DFT results

A neutral Sn-on-Zr antisite (SnZr) in Se4SnZr (#12) (36-atom simulation cell) was studied in DFT-LDA (remark: doubtful), where its mean density of states in a window of roughly ±0.4 eV centred on EF equals 0.273 states/eV per atom.
A neutral missing Nb atom (VNb) in NbS4W (#187) (supercell size: 24 atoms, reference: pure elements) was studied in GGA-PBE (remark: doubtful: it includes the strain energy of another functional's geometry), where its formation enthalpy equals 5.28 eV.
Within r²SCAN, S3SeVW (#156) is found to have a mean density of states in a window of roughly ±0.4 eV centred on EF of 0.129 states/eV per atom, a spin polarisation near the Fermi level of -30.42 % and a largest single-site spin moment (m_max) of 0.858 μ_B.
Within PET-MAD-S 1.6+D3(BJ) (machine-learned potential), Al2As2B3P3 (#8) is found to have a longitudinal wave velocity of the polycrystalline aggregate of 7.755 km/s, a transverse elastic wave velocity in the polycrystal of 4.751 km/s and a θD from the mean sound velocity of 628.4 K.
Within r2SCAN+rVV10, In (Im-3m) is found to have a V/N of 26.1 Å³/atom. When In (I4/mmm) is measured, the volume is 25.49 Å³/atom (diffraction).
Within GGA-PBE, InGaScAlO6 (Cm) is found to have a V/N of 11.9 Å³/atom.
Within GGA-PBE, an antifluorite GeMg2(111) slab (7.4 Å slab) is found to have a theoretical bandgap of 0.68 eV. As measured, bulk GeMg2 (antifluorite, Fm-3m) has a band gap of 0.54 eV (298 K, indirect).
Within GGA-PBEsol, an ordered Hf0.5Ti0.5Si2(010) slab (#38) (5.4 Å slab) is found to have a mean NN distance of 2.505 Å, a film thickness (nucleus to nucleus) of 3.838 Å and a shortest interatomic distance d_min of 2.374 Å.